When Nb4N5 (I4/m) is measured, the volume is 11.28 Å³/atom (diffraction). DFT-PBE gives Nb4N5 in I4/m, No. 87 an atomic volume of 11.5 Å³/atom.
PET-OMAD-S (machine-learned potential) gives vacancy-ordered double perovskite Cs2PtBr6 in Fm-3m, No. 225 an atomic volume of 33.3 Å³/atom.
PBE+D3(BJ) predicts that BiSbSeTe2 in R3m, No. 160 has an atomic volume of 30.5 Å³/atom.
PBE+D3(BJ) gives Li2AgF5 in Cmcm (remark: doubtful: it relaxed to a cell whose proportions differ from the given one's by over 8%) an atomic volume of 13.2 Å³/atom.
SevenNet-0 (machine-learned potential) gives La2YLuO6 in P3m1, No. 156 an atomic volume of 15.0 Å³/atom.
PET-OMAD-S (machine-learned potential) predicts that Ga2AlSbAs2 in P3m1, No. 156 has an atomic volume of 24.7 Å³/atom.
DFT-PBE gives ordered Sn0.375Si0.5Ge0.125 in R3, No. 146 an atomic volume of 23.5 Å³/atom.
DFT-PBEsol gives CaBrCl in P2/m, No. 10 (remark: doubtful: the cell's symmetry or starting geometry may have kept it from a lower structure) an atomic volume of 30.2 Å³/atom.
DFT-PBE predicts that ScPdZnAl in F-43m, No. 216 has an atomic volume of 16.3 Å³/atom.
rev-vdW-DF2 gives GeSb2Te4 in R3m an atomic volume of 31.2 Å³/atom.
SevenNet-0 (machine-learned potential) predicts that MgZnSn2O6 in Pmc21 has an atomic volume of 11.5 Å³/atom.
EAM (force field) predicts that FeCu5PtNi in Amm2, No. 38 has an atomic volume of 11.7 Å³/atom.